{"compound": "Co4Si5Ta", "space_group": "P4/mmm, tetragonal", "method": "r²SCAN", "volume [Å³ per atom]": 11.3}
{"compound": "CaNbO6RaSc", "space_group": "F-43m, cubic", "method": "HSE06", "volume [Å³ per atom]": 13.6}
{"compound": "AlHfPd6", "space_group": "Cmmm, orthorhombic", "system": "Cmmm atomic arrangement", "method": "PET-MAD-S 1.6 (machine-learned potential)", "volume [Å³ per atom]": 15.2}
{"compound": "ordered W0.5Mo0.5S0.5SeTe0.5", "space_group": "P3m1, trigonal", "system": "(0001) plane strained biaxially by -2%", "method": "r2SCAN+D3(BJ)", "volume [Å³ per atom]": 20.3}
{"compound": "PbSnTi4", "space_group": "P-6m2, hexagonal", "method": "LAK", "volume [Å³ per atom]": 19.2}
{"compound": "Bi2GeSe4", "space_group": "I-4m2, tetragonal", "method": "GGA-PBEsol", "volume [Å³ per atom]": 26.9}
{"compound": "MnMo2", "space_group": "I4/mmm, tetragonal", "method": "GGA-PBEsol", "remark": "not the ground state", "volume [Å³ per atom]": 13.9}
{"compound": "Br6CdCrK", "space_group": "P312, trigonal", "method": "r²SCAN", "volume [Å³ per atom]": 32.7}
{"compound": "CoHfNiSi2", "space_group": "Cccm, orthorhombic", "method": "SevenNet-l3i5 (machine-learned potential)", "volume [Å³ per atom]": 13.5}
{"compound": "Hf2Mg2Sc", "space_group": "I4/mmm, tetragonal", "method": "SevenNet-0 (machine-learned potential)", "volume [Å³ per atom]": 22.7}
{"compound": "F4Ge", "space_group": "C2/c, monoclinic", "system": "(010) plane strained biaxially by +2%", "method": "HSE06+D3", "volume [Å³ per atom]": 16.1, "measured": "unstrained F4Ge (I-43m): volume 16.50 Å³/atom (diffraction)"}
{"compound": "AlN", "space_group": "F-43m, cubic", "system": "under 3 GPa", "method": "MEAM (force field)", "volume [Å³ per atom]": 10.3, "measured": "AlN (P63mc) at ambient pressure: volume 10.43 Å³/atom (diffraction)"}